[HSE06] chalcopyrite ZnSnAs2: volume = 26 Å^3/atom; vs experimental value: volume = 25.04 Å³/atom (diffraction)
[r²SCAN] LaRu2Al (R-3m): volume = 18 Å^3/atom
[r²SCAN+rVV10] KIO3 (Pc, no. 7): volume = 17 Å^3/atom; vs experimental value: KIO3 (P1): volume = 17.78 Å³/atom (diffraction)
[vdW-DF3-opt2] NbTeSe (P3m1): volume = 24 Å^3/atom
[r²SCAN+D4] Si2OBr2 (C2/m): volume = 27 Å^3/atom
[r²SCAN+rVV10] AgPbOBr (P4/nmm, no. 129): volume = 26 Å^3/atom
[r²SCAN] PaGa (Cmcm, no. 63): volume = 23 Å^3/atom
[r²SCAN+rVV10] CsIBr2 (Pnma): volume = 40 Å^3/atom
[r²SCAN] Mg2RuH4 (Cmcm, no. 63): volume = 10 Å^3/atom; vs experimental value: volume = 10.00 Å³/atom (diffraction)
[r²SCAN+rVV10] Dy3CuSiSe7 (P63, no. 173): volume = 23 Å^3/atom
[r²SCAN+rVV10] NaSnP (P63mc, no. 186): volume = 25 Å^3/atom
[r²SCAN] Na2HfF6 (P321, no. 150): volume = 15 Å^3/atom
[r²SCAN] La3Hg4Ge (I4/mcm, no. 140): volume = 28 Å^3/atom
[r²SCAN] YZnAlC2 (P3m1, no. 156): volume = 13 Å^3/atom
[r²SCAN] SnO2 (I-42d, no. 122), no spin: volume = 22 Å^3/atom; vs experimental value: SnO2 (P42/mnm): volume = 11.91 Å³/atom (diffraction)
[r²SCAN] LiHo2Al (Fm-3m, no. 225): volume = 24 Å^3/atom
[r²SCAN+rVV10] AgBi6S9 (C2/m): volume = 25 Å^3/atom; vs experimental value: volume = 25.48 Å³/atom (diffraction)
[r²SCAN+D4] AlWO4 (C2/m): volume = 10 Å^3/atom; vs experimental value: volume = 9.78 Å³/atom (diffraction)
[r²SCAN] Y3BCF (P-3m1, no. 164): volume = 18 Å^3/atom
[r²SCAN] SiS4 (I-42d, no. 122): volume = 27 Å^3/atom
[r²SCAN+rVV10] BaZnSb2 (P4/nmm, no. 129): volume = 30 Å^3/atom
[r²SCAN] PaCuP2 (P3m1): volume = 21 Å^3/atom
[r²SCAN] ordered LiMg0.5Zn0.5 (Fm-3m, no. 225): volume = 17 Å^3/atom
[r²SCAN] TaOsSb (P4/nmm, no. 129): volume = 19 Å^3/atom
[r²SCAN] ThMgGe (I4/mmm): volume = 24 Å^3/atom
[r²SCAN+rVV10] MgPdSe (F-43m): volume = 19 Å^3/atom
[r²SCAN+rVV10] K2LiRhH6 (P-3m1): volume = 13 Å^3/atom
[vdW-DF-cx] SrCu (P63/mmc): volume = 30 Å^3/atom
[r²SCAN] K2Ca3Si3O10 (C2/c, no. 15): volume = 13 Å^3/atom
[r²SCAN+D4] AuHS (C2/m): volume = 19 Å^3/atom
[optB86b-vdW] TeSe (P3121, no. 152): volume = 29 Å^3/atom
[r²SCAN+rVV10] SrZnSbH (P3m1, no. 156): volume = 21 Å^3/atom